Simulation summary

Ho2O7V2 (#227) by HSE06 (remark: 4f moments left out) -> largest site-resolved magnetic moment 0.82 Bohr magnetons, magnetisation μ_0M 0.19 T, E(lowest non-FM order) − E(FM) 5 meV per magnetic atom
Ac3O4 (#164) by r²SCAN (remark: the magnetic order is undecided) -> largest site-resolved magnetic moment 0.28 Bohr magnetons, magnetisation μ_0M 0.00 T, magnitude of the spin polarization at the Fermi level 0.00 %, E(lowest non-FM order) − E(FM) -2 meV per magnetic atom
LiMg2NiO4 (C2/m) by r²SCAN+U -> largest site-resolved magnetic moment 1.00 Bohr magnetons
GeMnPd (#46) by r²SCAN -> largest site-resolved magnetic moment 3.95 Bohr magnetons, magnetisation μ_0M 0.95 T, magnitude of the spin polarization at the Fermi level 13 %, E(lowest non-FM order) − E(FM) 15 meV per magnetic atom; vs observed: GeMnPd (P-62m): net moment 1.17 μB/atom (at 6 K)